Calculated properties

Crystal  Symmetry  Case  Functional  Calculated smallest direct gap [eV]  expt.
lonsdaleite (C)  P63/mmc  -  PBEsol  4.926  C (diamond, Fd-3m): smallest direct gap = 7.3 eV
hafnium titanium zirconium oxide HfTiZr2O8  I-42m, no. 121  -  HSEsol  5.200  -
indium gallium phosphide InGa2P3  P63mc, no. 186  in the unit cell of InGa2As3  HSE06  0.840  -
LiCl  P63mc  -  GW (G₀W₀@PBE)  8.891  LiCl (Fm-3m): optical gap = 8.6 eV (lowest absorption peak)
sodium bismuth titanium oxide NaBiTi2O6  C2/m, no. 12  -  HSEsol  4.129  Bi0.5Na0.5TiO3 (rhombohedral perovskite, R3c): band gap = 3.3 eV
ordered Sn0.25Ge0.75O2  P2, no. 3  -  GW (G₀W₀@PBEsol)  3.389  -
HfSiO4  I-4m2, no. 119  in the unit cell of HfTiO4  GW (G₀W₀@PBE)  5.378  -
rubidium zinc arsenide RbZn4As3  P4/mmm, no. 123  uniaxial strain ∥ [110]: +0.8%  HSE06  0.673  unstrained RbZn4As3 (P4/mmm): band gap = 0.58 eV (polycrystal, Arrhenius fit of intrinsic resistivity above 595 K)
Cu2O  Pn-3m  -  PBE  0.465  band gap = 2.1 eV (direct)
Al2InP2As  P3m1, no. 156  -  GW (G₀W₀@LDA)  1.371  -
α-quartz GeO2  -  ε_biax = +3% in the (0001) plane  GW (G₀W₀@PBEsol)  6.039  unstrained GeO2 (hexagonal, quartz type, P3121): band gap = 6.6 eV
β-Si3N4  P63/m  -  HSE06@PBE  6.088  Si3N4 (c (cubic), Fd-3m): band gap = 4.8 eV
Mg2AsBr  R3m, no. 160  P = 8 GPa  LDA  0.163  -
scandium indium gallium oxide ScInGa2O6  R3, no. 146  under biaxial strain of +2.4% in the (0001) plane, other dimensions fixed  HSE06  3.819  -
rubidium potassium titanium chloride RbKTiCl6  F-43m, no. 216  uniaxial strain ∥ [001]: +0.5%  PBE  2.144  -
zinc telluride ZnTe  -  ε_biax = -2% in the (110) plane  GW (G₀W₀@PBE)  1.989  unstrained ZnTe (F-43m): band gap = 2.26 eV (bulk)